Calculated properties

When TiAgAl (I4mm) (lattice fixed to that of TiCuAl) is calculated with GGA-PBEsol, the average nearest-neighbour interatomic distance is 2.610 angstrom and the average Ag-site bond length (12 nearest neighbors) is 2.733 angstrom. We ran PBE0@PBE on InP (uniaxially strained by -2.25% along [001]) and found that its computed energy band gap is 1.92 eV. Measurements on unstrained InP (sphalerite, F-43m) find a band gap of 1.35 eV (at Γ). We ran GGA-PBEsol on Ni3CdP (Pm-3m) and found that its E_f is -0.09 eV atom⁻¹. When hcp Y (P63/mmc) is calculated with GGA-PBEsol, the bulk modulus is 42 GPa. In the lab, it shows a bulk modulus of 41.2 GPa (298 K). When antifluorite K2Te (+2% uniaxial deformation along [001], cell otherwise fixed) is calculated with SCAN, the electron band mass is 0.31 m0. We ran PBEsol on HSE06 bands with spin–orbit coupling on wurtzite AlP (P63mc) (remark: doubtful) and found that its direction-averaged μe at room temperature is 303.0 cm²/(V s), its basal-plane electron mobility at room temperature is 393.7 cm²/(V s), its c-axis electron mobility μn (300 K) is 121.6 cm²/(V s), its one-third of the trace of the hole mobility tensor at room temperature is 99.46 cm²/(V s) and its hole drift mobility μp (⊥ c, T = 300 K) is 110.2 cm²/(V s). Experiment gives AlP (F-43m) an electron mobility of 80 cm²/(V s) (295 K, Hall mobility). Experiment gives AlP (zincblende, F-43m) an electron mobility of 80 cm²/(V s) (300 K, intrinsic). We ran DFT-LDA on CaAl2Si2-type BaCd2As2 (P-3m1) and found that its computed direct band gap is 0.226 eV. Measurements on BaCd2As2 (P-3m1) find a band gap of 0.73 eV (powder, photoluminescence). We ran GFN1-xTB (tight binding) on rock-salt TiC (external pressure of 9 GPa) (remark: without LO-TO splitting) and found that its highest Γ-point phonon frequency is 414 1/cm. We ran optB86b-vdW on LiAl (Fd-3m) (on the lattice of LiZn) and found that its electronic density of states near the Fermi level (within about 0.2 eV) is 0.154 states/eV per atom, its average Fermi velocity is 5.127 10⁵ m/s, its G_VRH is 45.65 GPa, its Young's modulus (Voigt–Reuss–Hill average) is 113.4 GPa, its elastic stiffness constant C11 is 102.9 GPa and its elastic stiffness constant C12 is 58.57 GPa. When δ′-NbN (P63/mmc) (at 4 GPa) is calculated with revPBE, the electronic density of states near the Fermi level (within about 0.2 eV) is 0.206 states/eV per atom and the average Fermi velocity is 4.458 10⁵ m/s. When BAlP2 (P-4m2) is calculated with AM05, the harmonic average of the effective mass of holes over crystal directions is 0.351 m0. When rock-salt HfN is calculated with GGA-PBEsol, the electronic density of states near the Fermi level (within about 0.2 eV) is 0.303 states/eV per atom, the average Fermi velocity is 10.95 10⁵ m/s, the Drude plasma energy ħω_p averaged over directions is 9.339 eV and the directionally averaged resistivity–mean free path product is 6.446 10⁻¹⁶ Ω m². Experimentally, HfN (Fm-3m) has a plasma energy of 8.01 eV (film, 295 K, Drude-Lorentz fit to published optical spectra). We ran GGA-PBEsol on ordered Sc0.5In0.5N (R-3m) ((10-10) in-plane biaxial strain of +2.4%) and found that its computed direct band gap is 2.102 eV. We ran GGA-PBEsol on spinel MgAl2S4 and found that its E_f is -1.23 eV atom⁻¹. We ran GGA-PBE on hexagonal VB2 and found that its ρ0λ within the basal plane is 7.632 10⁻¹⁶ Ω m² and its bulk resistivity × MFP, c direction is 6.280 10⁻¹⁶ Ω m². When MoPdSi2 (P4/mmm) is calculated with PET-OMat-S (machine-learned potential), the elastic stiffness constant C44 is 15.80 GPa, the Poisson's ratio (Voigt–Reuss–Hill average) is 0.409, the polycrystalline P-wave velocity is 5.314 km s⁻¹, the transverse acoustic velocity vT in polycrystalline form is 2.084 km s⁻¹ and the Debye temperature (elastic) is 290.6 K.